- LiGaPb₂O₆ (P3̄1m): DFT-PBEsol average volume per atom 11.8 A^3/atom
- SrSnO₃ (R3̄c): DFT-PBEsol average volume per atom 13.3 A^3/atom; vs experiment: SrSnO3 (Pnma): volume = 13.07 Å³/atom (diffraction)